Simulation summary

SevenNet-0 (machine-learned potential) run on Pb3Sn3Se2Te4 (C2/m) finished: bulk modulus = 39 GPa
PET-MAD-S 1.6+D3(BJ) (machine-learned potential) run on CdHg5Se2Te4 (C2) finished: formation energy = -0.3 eV per atom
DFT-LDA run on L12 Ag3In, +3.38% [001]/[110] shear strain finished: lowest optical phonon at the zone centre (negative if imaginary) = 98.22 cm⁻¹
r²SCAN run on NbSn (P213) finished: phonon-limited resistivity at 300 K = 39 μΩ cm
rev-vdW-DF2 run on Nb3Bi (Pm-3n) finished: volume = 19 Å³ per atom
mBEEF run on BaIn2 (Imma), ε_biax = +1.5% in the (001) plane finished: volume = 33 Å³ per atom
GGA-PBEsol run on Y6Al5InO18 (Cm) finished: static dielectric constant = 12
r²SCAN run on Sc3Os3Ge2Si (P-62m) finished: resistivity from phonons at 300 K (in the basal plane) = 534.2 μΩ cm, resistivity from phonons at 300 K (along c) = 39.09 μΩ cm, electron-phonon coupling constant λ = 0.390, electrons' mean free path at 300 K = 4.038 nm
r2SCAN+D3(BJ) run on SiSbH (R3m) finished: volume = 23 Å³ per atom
PET-OMat-S (machine-learned potential) run on Au3InSb2 (I4/mmm) finished: volume = 24 Å³ per atom
GGA-PBEsol run on CdTe (Pnma) finished: volume = 32 Å³ per atom; vs experimental value: CdTe (F-43m): volume 34.01 Å³/atom (diffraction)
r²SCAN run on SrPdSb (P-6m2) finished: lattice constant a = 4.564 Å, lattice constant c = 4.506 Å, density = 6.451 g/cm³, mean distance to the nearest neighbour = 2.912 Å, shortest distance from Sb to its first shell of neighbours = 2.635 Å, longest distance from Sb to its first shell of neighbours = 2.635 Å
GGA-PBEsol run on Hg2Zn4S3Te3 (P3m1) (remark: without LO-TO splitting) finished: highest zone-center phonon = 318 cm⁻¹
r2SCANh run on Al3NP2 (P63mc) finished: calculated smallest direct gap = 1.087 eV
r2SCAN+D3(BJ) run on MgNb2O6 (P21/c) finished: mean electronic relative permittivity = 4.698, long-wavelength refractive index (mean over directions) = 2.168
r2SCAN+D3(BJ)-ATM run on ZnHfS3 (R-3c) finished: formation energy = -1.4 eV per atom